Computed values

formula  space group  case  theory  remark  result  experiment
C4 Ge1 Si7  P3m1  neutral Si monovacancy (site 3 of 7), 36-atom supercell, referenced to the pure elements  MACE-MPA-0 (machine-learned potential)  doubtful: it includes the strain energy of another functional's geometry  formation energy E_f -0.97 eV  -
Bi1 Br3  -  nanosheet  WC  -  CBM depth below vacuum 4.28 eV  -
Ag1 Co6 In4 Pd1  Pmm2  -  PBE  -  cell volume per atom 17.2 Å^3/atom  -
C3 Nb1 Ta1 Ti1  P3m1  -  revPBE  -  D(E) averaged from about 0.4 eV below to about 0.4 eV above EF 0.330 states/eV per atom  -
Cd1 Mg2 O6 Zn3  Cm  neutral O monovacancy (site 6 of 6), 24-atom supercell, referenced to the pure elements  PBE  -  formation energy E_f 4.31 eV  -
Hg1 Mg1 Se2  Cm  neutral Mg monovacancy, +2% equibiaxial strain in (10-10) ∥ cubic {211}, supercell size: 36 atoms  LDA  -  mean radial shift ⟨Δr⟩ of the defect's first neighbours (negative if inward) -0.190 Å; maximum displacement of a host atom from its unrelaxed position 0.281 Å  -
Br2 Cd1 Cl4 Ge1  -  nanosheet  PBE  -  theoretical band gap 2.27 eV  -
ferroelectric NaNO2  -  C substituting for N, substitution level 1/8  PBEsol  -  theoretical maximum bandgap in the neighbourhood of the Fermi energy 1.306 eV; theoretical energy gap between occupied and unoccupied states 0.969 eV  undoped NaNO2 (Imm2): optical gap 3.22 eV (77 K, optical absorption onset)